## trigonal CsLa2SbS2 in P-3m1
r2SCAN+rVV10 results
formation energy from the elements: -1.95 eV per atom

## triclinic In7Ga8Al16IrO48 in P1
HSE results
formation energy from the elements: -2.35 eV per atom

## triclinic La5NSe4 in P-1
r²SCAN results
formation energy from the elements: -2.08 eV per atom

## trigonal Ti4Nb3Pt5B15 in P3m1
r²SCAN results
formation energy from the elements: -0.76 eV per atom

## SrPd3O6 in Cmmm
r²SCAN results
formation energy from the elements: -1.09 eV per atom

## monoclinic Zn16ReP7N24 in Cm
r2SCANh results
formation energy from the elements: -0.49 eV per atom

## tetragonal Ni9Pt in I4/mmm
r²SCAN results
formation energy from the elements: 0.14 eV per atom
experiment: Pt0.1Ni0.9 (alloy, Fm-3m): formation enthalpy = -2.72 kJ/mol (298 K, solid solution, from solid Pt and Ni)

## orthorhombic ZrTi3N4 in Cmmm
r²SCAN results
formation energy from the elements: -1.89 eV per atom

## hexagonal LiBaP in P63/mmc
HSE results
formation energy from the elements: -1.05 eV per atom

## tetragonal Lu2Si3O3N4 in P-421m
r²SCAN results
formation energy from the elements: -2.28 eV per atom

## tetragonal KSr2Hf2TiON5 in P4/nmm
r²SCAN results
formation energy from the elements: -1.80 eV per atom

## monoclinic HfMo8Al in C2/m
r²SCAN results
formation energy from the elements: -0.05 eV per atom

## trigonal Ga2Ti3O8 in P-3m1
r²SCAN results
formation energy from the elements: -2.69 eV per atom

## orthorhombic Ag2MoO4 in Cmcm
r2SCAN+rVV10 results
formation energy from the elements: -1.30 eV per atom
experiment: Ag2MoO4 (Fd-3m): formation enthalpy = -840.9 kJ/mol, or -1.245 eV per atom

## tetragonal LiUN2 in I41/amd
r²SCAN results
formation energy from the elements: -1.43 eV per atom

## Co8Ga7Ge5 in P1
r²SCAN results
formation energy from the elements: -0.05 eV per atom